Computed values

Q: What does LDA give for a sheet of RuNiCl6 (-1% biaxial strain in its plane)?
A: The energy relative to the unstrained cell is 1.474 meV/atom and the mean in-plane stress, positive in tension is -0.656 N/m.

Q: What does PET-MAD-S 1.6 (machine-learned potential) give for YSc2InN4 [P2/m] (+1% uniaxial strain along [001])?
A: The volume is 12.6 Å³/atom.

Task: estimate the optB88-vdW result for Ti₃Co₃Ge₂Si [P6̄, #174].
Answer: energy of formation -0.62 eV/atom

Q: What does PBE give for NaCl-type SrTe (uniaxially strained by +2.4% along [001])?
A: The density is 4.621 g/cm³, the mean distance to the nearest neighbour is 3.352 Å, the shortest distance from Sr to its first shell of neighbours is 3.352 Å, the longest distance from Sr to its first shell of neighbours is 3.442 Å and the mean transverse strain is -0.298 %.
As measured, unstrained SrTe (rock-salt, Fm-3m) has a density of 4.83 g/cm³.

Q: What does PBEsol give for MnFePtNi [Pmmm] (+6.75% shear strain between [100] and [010])?
A: The density of states within about 0.4 eV of the Fermi level is 0.922 states/eV per atom, the largest spin moment on one atom is 3.001 μB, the energy relative to the unstrained cell is 27.64 meV/atom and the shear stress is 10.64 GPa.

Q: What does PBE give for PbNi3SnS2 [R-3m]?
A: The density of states within about 0.2 eV of the Fermi level is 0.530 states/eV per atom, the shear modulus (Hill average) is 27.11 GPa, the Young's modulus (Hill average) is 70.82 GPa, the elastic constant C11 is 96.23 GPa, the elastic constant C12 is 51.50 GPa and the elastic constant C13 is 45.03 GPa.

Task: estimate the PBE result for Sn₂Si₄C₅Ge [Pm, #6].
Answer: shortest distance from C to its first shell of neighbours 1.879 Å and longest distance from C to its first shell of neighbours 2.222 Å

Q: What does MACE-MPA-0 (machine-learned potential) give for Hf₄Zr₃N₇ [R3̄m, #166]?
A: The lowest optical phonon at the zone centre (negative if imaginary) is 55.58 cm⁻¹.

Q: What does r²SCAN give for ordered Hf₀.₇₅Ti₀.₂₅N [R3̄m, #166] ((0001)-plane biaxial strain: +3%)?
A: The density of states within about 0.2 eV of the Fermi level is 0.325 states/eV per atom, the energy relative to the unstrained cell is 28.98 meV/atom and the mean in-plane stress, positive in tension is 14.09 GPa.

Task: estimate the MACE-MPA-0+D3(BJ) (machine-learned potential) result for Ga₄AsPSb₂ [P4̄m2, #115].
Answer: volume 24.8 Å³/atom

Q: What does PBE give for orthorhombic tridymite (SiO₂) [C222₁, #20] (uniaxially strained by -1.2% along [100])?
A: The lattice constant a is 4.988 Å, the lattice constant b is 8.925 Å, the lattice constant c is 8.353 Å, the density is 2.147 g/cm³, the mean distance to the nearest neighbour is 1.620 Å and the shortest distance from Si to its first shell of neighbours is 1.616 Å.
In the lab, SiO2 (C2221) shows a = 5.034, b = 8.755, c = 8.212 Å (diffraction, on the paper's own axes). In the lab, unstrained SiO2 (α-tridymite, C2221) shows a density of 2.26 g/cm³.

Q: What does GFN1-xTB (tight binding) give for ScGa3O6 [Cm]?
A: The lowest optical phonon at the zone centre (negative if imaginary) is -148.1 cm⁻¹.

Task: estimate the PBE result for ordered Sn₀.₃₇₅Si₀.₁₂₅Ge₀.₅ [P4̄3m, #215] ((001)-plane biaxial strain: +0.8%).
Answer: volume 28.0 Å³/atom

Q: What does HSEsol give for Al5P3As2 [R3m]?
A: The calculated band gap is 1.96 eV.

Task: estimate the PBE+D3(BJ) result for ordered InP₀.₅Sb₀.₅ [P3m1, #156].
Answer: volume 29.9 Å³/atom

Task: estimate the r2SCAN+rVV10 result for L12 TiNi₃ [Pm3̄m, #221].
Answer: volume 11.3 Å³/atom
In the lab, TiNi3 (P63/mmc) shows a volume of 11.67 Å³/atom (diffraction).